First-principles data

| Compound | Space group | Case | measured | Method | Remark | Result |
|---|---|---|---|---|---|---|
| La2CF | R-3m, #166 | - | - | r²SCAN | - | density of states within about 0.2 eV of the Fermi energy 0.346 states/eV per atom; average electron speed at the Fermi level 5.905 10⁵ m/s |
| HfCrCN | R3m, #160 | - | - | vdW-DF-cx | - | density of states within about 0.2 eV of the Fermi energy 0.480 states/eV per atom; average electron speed at the Fermi level 3.214 10⁵ m/s; spin polarisation of the electronic states near the Fermi level 54.30 %; largest atomic spin magnetic moment 2.391 μB |
| LaIr5 | P6/mmm, #191 | - | - | PBE | - | density of states within about 0.2 eV of the Fermi energy 1.323 states/eV per atom |
| Ni3Cu4 | I4/mmm, #139 | - | - | vdW-DF-C09 | - | density of states within about 0.2 eV of the Fermi energy 0.904 states/eV per atom; spin polarisation of the electronic states near the Fermi level -39.70 %; largest atomic spin magnetic moment 0.406 μB |
| W3TiSi5 | Cm, #8 | - | - | LDA | - | density of states within about 0.2 eV of the Fermi energy 0.390 states/eV per atom |
| WNbCo6 | P4/mmm | - | - | r2SCAN+rVV10 | - | density of states within about 0.2 eV of the Fermi energy 0.864 states/eV per atom |
| InGaNSb | P3m1 | - | - | PBEsol | - | density of states within about 0.2 eV of the Fermi energy 0.257 states/eV per atom |
| Al | Fm-3m | at 4 GPa | - | PBE | - | density of states within about 0.2 eV of the Fermi energy 0.373 states/eV per atom; average electron speed at the Fermi level 14.73 10⁵ m/s |
| CuPbAs | P4_2/mmc, #131 | - | - | PBEsol | - | density of states within about 0.2 eV of the Fermi energy 0.220 states/eV per atom; C11 121.0 GPa; C12 28.12 GPa; C13 35.41 GPa; C33 54.10 GPa; C44 -2.45 GPa |
| Sr2TiNbO6 | P4/mmm, #123 | pressure: 9 GPa | - | r²SCAN | - | density of states within about 0.2 eV of the Fermi energy 0.190 states/eV per atom |
| CrMoC2 | Pmm2, #25 | - | - | PBE | - | density of states within about 0.2 eV of the Fermi energy 0.278 states/eV per atom; average electron speed at the Fermi level 4.018 10⁵ m/s |
| Ti2CS2 | I4/mmm, #139 | - | - | rVV10 | - | density of states within about 0.2 eV of the Fermi energy 0.366 states/eV per atom |
| Pt3Ge | Fm-3m | at 15 GPa | - | SCAN | - | density of states within about 0.2 eV of the Fermi energy 0.515 states/eV per atom; average electron speed at the Fermi level 7.068 10⁵ m/s |
| B1 CrN | - | - | ordered moment = 2.4 μB (for Cr, in the orthorhombic phase below the Néel point, by neutron diffraction) | MS2 | not the ground state | density of states within about 0.2 eV of the Fermi energy 0.607 states/eV per atom; average electron speed at the Fermi level 2.285 10⁵ m/s; spin polarisation of the electronic states near the Fermi level 74.93 %; largest atomic spin magnetic moment 2.513 μB |
| SrPdGa3 | Cmcm, #63 | - | - | PBEsol | - | density of states within about 0.2 eV of the Fermi energy 0.305 states/eV per atom |
| Ni3AgCu2Sn2 | Pmm2 | - | - | revPBE | - | density of states within about 0.2 eV of the Fermi energy 0.626 states/eV per atom |
| Sc3V3Tl2C2 | P-4m2 | +1% biaxial strain in the (110) plane | - | PBEsol | - | density of states within about 0.2 eV of the Fermi energy 0.590 states/eV per atom; spin polarisation of the electronic states near the Fermi level -3.55 %; largest atomic spin magnetic moment 0.972 μB |
| Hf2MoCN2 | P3m1, #156 | -1.5% (0001) biaxial strain, out-of-plane dimension fixed | - | revPBE | - | density of states within about 0.2 eV of the Fermi energy 0.342 states/eV per atom |
| WC-type HfN | - | - | - | PW91 | - | density of states within about 0.2 eV of the Fermi energy 0.787 states/eV per atom; average electron speed at the Fermi level 3.351 10⁵ m/s |
| MnFePd6 | P4/mmm | - | - | PBEsol | - | density of states within about 0.2 eV of the Fermi energy 0.728 states/eV per atom; spin polarisation of the electronic states near the Fermi level -8.04 %; largest atomic spin magnetic moment 3.826 μB |
| Nb2B | I4/mcm | - | - | LAK | - | density of states within about 0.2 eV of the Fermi energy 0.491 states/eV per atom |
| Ga2NP | P-6m2 | - | - | PBE+D3(BJ) | - | density of states within about 0.2 eV of the Fermi energy 0.056 states/eV per atom |
| Co3Au3Sn2 | R3m, #160 | - | - | LDA | - | density of states within about 0.2 eV of the Fermi energy 0.974 states/eV per atom; spin polarisation of the electronic states near the Fermi level -48.75 %; largest atomic spin magnetic moment 1.426 μB |
| WMoN2 | P-3m1 | +3% uniaxial strain along [0001] | - | PW91 | - | density of states within about 0.2 eV of the Fermi energy 0.490 states/eV per atom; average electron speed at the Fermi level 6.893 10⁵ m/s |